Calculated properties

2H-WSeS (P63mc)
functional: G0W0 with spin-orbit coupling
computed band gap: 1.39 eV
experiment: WSeS (P3m1): optical gap = 1.9 eV (film, 1 layer, 0 K, photoluminescence)

CuAlF4 (P21/c)
functional: HSE06 hybrid DFT
computed band gap: 3.91 eV

Tl2CuVSe4 (#5)
functional: an optimally tuned hybrid with spin-orbit coupling
computed band gap: 1.26 eV

Sr5Ca2Mg4O5N4 (#160)
functional: DD-r2SCANH with spin-orbit coupling
computed band gap: 3.92 eV

La2GeS (#141)
functional: HSE06 hybrid DFT
computed band gap: 0.00 eV

SnMoO4F2 (P-1)
functional: HSEsol
computed band gap: 4.51 eV

Ga2AlN3 (#36)
functional: r2SCAN+rVV10
computed band gap: 3.07 eV
experiment: Ga2AlN3 (alloy, P63mc): band gap = 4.09 eV (film, photoluminescence peak)

SrYNiGa3 (I-4m2)
functional: r2SCAN meta-GGA
computed band gap: 0.00 eV